DFT results

compound  symmetry  system  theory  result  experiment
C3A  I4/mmm  -  r2SCAN+U ΔSCF, scaled to measurement  estimated position of the lowest-energy 4f–5d absorption of trivalent cerium 1.75 eV  -
In3AlO6  R-3  -  TASK  calculated direct–fundamental bandgap difference (TASK) 0.15 eV  -
Zn3Te2Se  Cc  -  HSE06  calculated bandgap energy 2.16 eV  -
TiCu2Se3  C2/m  -  r²SCAN  magnetic moment 0.00 μB per atom  -
sulvanite-type copper niobium sulfide  -  -  r2SCANh  formation energy from the elements -0.76 eV per atom  -
Al2CS  I-42d  (102) surface  r²SCAN  E_surf 1.66 J/m^2  -
InPtMg  Pnma  (112) slab  r2SCAN+rVV10  E_surf 1.24 J/m^2  -
Ga2Sc  Cmmm  -  r2SCAN+rVV10, with faces that a learned potential relaxed and DFT didn't  E_f (5 nm NP, from slabs relaxed by MLIP, not DFT) -0.402 eV per atom  -
HfY4N4  I4/m  -  r²SCAN  bulk modulus B0 143 GPa  -
ZnCu2SiTe2Se2  C2  -  r2SCAN+rVV10  magnetic moment 0.00 μB per atom  -
Sc7Si2Te2  Imm2  -  r²SCAN  maximum magnetic moment on an individual atom 0.39 μB; saturation magnetization 0.00 T; absolute spin polarisation at the Fermi level 0.00 %; E(lowest non-FM order) − E(FM) -4 meV per magnetic atom  -
Ba3Ti3O6(BO3)2  P-62m  (10-10) surface  r²SCAN  E_surf 1.00 J/m^2  -
ZnMo  Fd-3m  -  r²SCAN  formation energy from the elements 0.12 eV per atom  -
Mg2ZnWO6  R3  -  HSE06  calculated bandgap energy 4.65 eV  -
FeMgP4O12  C2/c  -  r2SCAN+U  calculated bandgap energy 3.79 eV  -
tetragonal barium molybdate(VI)  -  -  r2SCAN+U  V/N 16.8 Å³/atom  volume 16.67 Å³/atom (298 K, diffraction)